First-principles data

Calculations on a freestanding sheet of S1 Se5 Zr3 with PBE yield a hole effective mass (harmonic mean over directions) of 0.194 m₀.
Calculations on AlB3N3P (Imm2) (at 1.5 GPa) with GFN1-xTB (tight binding) yield a hole effective mass (harmonic mean over directions) of 1.047 m₀.
With SevenNet-0 (machine-learned potential), we obtain for C7 Si5 (Cm) a minimum optical phonon frequency ω_min at the Γ point (imaginary modes negative) of 197.2 cm⁻¹.
Calculations on L12 PtAu3 (+0.5% uniaxial strain parallel to [111]) with EAM (force field) yield an elastic strain energy of 0.199 meV/atom and a σ (uniaxial, tension positive) of 0.742 GPa.
With PBE, we obtain for Se1 Zn1 (F-43m) (constrained to the ZnS lattice) a bulk modulus of 111 GPa. In the lab, unstrained Se1 Zn1 (zincblende, F-43m) shows a bulk modulus of 64.7 GPa (low-temperature limit).
Calculations on Co1 Ni1 Si4 (R-3m) (biaxially strained by +3% in the (10-10) plane, cell otherwise fixed) with PBE yield an average nearest-neighbor distance of 2.339 Å, a minimum first-shell coordination distance d_min of Co of 2.318 Å and a longest Co–X distance (X = first-shell neighbor) of 2.394 Å.
With PBEsol, we obtain for C2 Si1 Ti1 (Cm) (Pm configuration, 50% heteroatomic pairs) a volume per atom of 11.6 A^3/atom.
With PBE, we obtain for wurtzite AlN (+1% uniaxial strain parallel to [0001]) a unit-cell edge length a of 3.123 Å, a c lattice constant of 5.067 Å, a density of 3.181 g cm⁻³, an average nearest-neighbor distance of 1.904 Å, a minimum first-shell coordination distance d_min of Al of 1.904 Å and a longest Al–X distance (X = first-shell neighbor) of 1.923 Å. As measured, unstrained AlN (P63mc) has a = 3.112, c = 4.982 Å (300 K). As measured, unstrained AlN (wurtzite, P63mc) has a density of 3.25 g/cm³ (300 K).
Calculations on Hf2 Nb1 Ni1 Si4 (Pm) with MACE-MPA-0 (machine-learned potential) (remark: without LO-TO splitting) yield a top zone-centre optical mode of 416 cm⁻¹.
With PET-OMat-S (machine-learned potential), we obtain for ordered AlP0.5Sb0.5 (R3m) (P = 2 GPa) an elastic stiffness c44 of 28.48 GPa.
With PBEsol, we obtain for a sheet of Zr4S5Se3 (+1.6% biaxial strain in its plane) an average nearest-neighbor distance of 2.587 Å, an out-of-plane distance between the outermost atoms of 3.234 Å, a minimum first-shell coordination distance d_min of S of 2.549 Å and a longest S–X distance (X = first-shell neighbor) of 2.567 Å.
Calculations on ordered In0.5Ga0.5Sb (C222) (strained +3% in shear between [010] and [100]) with LDA yield an electronic density of states near the Fermi level (within about 0.4 eV) of 0.404 states/eV per atom.
Calculations on Cd1 Mg2 S4 Zn1 (P4mm) (P = 4.5 GPa) with PBE yield a theoretical lowest direct band-gap energy E_dir of 1.518 eV.
Calculations on ordered Zr0.75Ti0.25N (R-3m) with LDA yield an electronic density of states near the Fermi level (within about 0.2 eV) of 0.329 states/eV per atom.
With MACE-MPA-0 (machine-learned potential), we obtain for Cl2 P2 Pt1 Ti1 (P2/m) a minimum optical phonon frequency ω_min at the Γ point (imaginary modes negative) of -159.4 cm⁻¹.
Calculations on Ta1 W2 (Fmmm) (+0.75% uniaxial strain parallel to [010]) with PBE yield a unit-cell edge length a of 3.208 Å, a lattice parameter b of 4.616 Å, a c lattice constant of 13.59 Å, a density of 18.11 g cm⁻³, an average nearest-neighbor distance of 2.749 Å and a minimum first-shell coordination distance d_min of Ta of 2.802 Å.
With PBE, we obtain for Ca2 Nb1 O6 Sc1 (P4/mmm) a heat of formation of -2.99 eV/atom.
With PET-MAD-S 1.6 (machine-learned potential), we obtain for Li2 Pt5 Zn5 (Cmm2) a bulk modulus of 107 GPa.
With PBE, we obtain for rock salt AgCl (Fm-3m) (strained +4.5% in shear between [001] and [110]) (remark: doubtful) a hole effective mass (harmonic mean over directions) of 0.728 m₀.
With PET-OMat-S+D3(BJ) (machine-learned potential), we obtain for Al1 In1 N3 Sc1 (P21) (remark: without LO-TO splitting) a top zone-centre optical mode of 688 cm⁻¹.
Calculations on ordered Sc0.5In0.5N (P4/mmm) (+1% uniaxial strain parallel to [110]) with LDA yield a theoretical band gap of 0.40 eV.
Calculations on ordered MnGa0.6Al0.4 (C2/m) (spin-restricted) with PBE yield an electronic density of states near the Fermi level (within about 0.4 eV) of 1.784 states/eV per atom and an energy relative to the FM-initialized state of 487.0 meV per Mn atom.
Calculations on C1 N5 Ti6 (P2/m) ((001) biaxial strain, ε = +0.8%) with PBEsol yield a longest N–X distance (X = first-shell neighbor) of 2.139 Å and an out-of-plane strain ε_⊥ for the (001) orientation of -0.507 %.
Calculations on Cr1 Nb1 O4 (Cmmm) with LDA yield a theoretical band gap of 0.00 eV. In experiments on Cr1 Nb1 O4 (alloy, P42/mnm), the band gap is 2.39 eV (UV-vis diffuse reflectance).